Th<sub>2</sub>InH<sub>4</sub> [I4/mcm] | PBEsol | lowest optical phonon frequency at Γ (imaginary shown as negative): 32.84 cm-1
rock-salt indium phosphide | PBE | crystal density: 5.698 g/cc | mean nearest-neighbor separation: 2.770 Å | unit cell dimension a: 5.539 Å | d<sub>min</sub>(In–any atom): 2.770 Å; vs experimental value: InP (zincblende, F-43m): density 4.78 g/cm³
ilmenite-type LiNbO3 [R-3] | r2SCAN | calculated VBM–CBM gap: 4.35 eV; vs experimental value: LiNbO3 (ferroelectric, R3c): optical gap 3.78 eV (direct, optical absorption)
Ga<sub>2</sub>Al<sub>2</sub>PAs<sub>3</sub> [Cm], uniaxial ε_[100] = +2%, ε<sub>⊥</sub> = 0 | PBE+D4 | calculated min. direct gap: 0.958 eV
kyanite (Al2SiO5) [P-1], +1% uniaxial strain along [001] | PBE | unit cell dimension a: 5.621 Å | b-axis length: 7.196 Å | length of lattice vector c: 8.014 Å | crystal density: 3.529 g/cc | mean nearest-neighbor separation: 1.737 Å | shortest O nearest-neighbour distance: 1.638 Å; vs experimental value: Al2SiO5 (P-1): a = 7.126, b = 7.852, c = 5.572 Å (single crystal, single-crystal X-ray diffraction, on the paper's own axes); unstrained Al2SiO5 (kyanite, P-1): density 3.674 g/cm³ (298 K)
SiO2 [P6222], at 6 GPa | optB88-vdW | calculated VBM–CBM gap: 7.14 eV; vs experimental value: SiO2 (quartz, P3121) at ambient pressure: band gap 9.0 eV (approximate)
ordered Sc<sub>0.8</sub>In<sub>0.2</sub>N [Immm] | SevenNet-0 (machine-learned potential) (remark: without LO-TO splitting) | ω<sub>max</sub>(Γ): 591 cm-1
TaSi<sub>3</sub>C<sub>2</sub>Ge<sub>2</sub> [Pm] | r2SCAN | mean atomic volume: 15.6 Å3/atom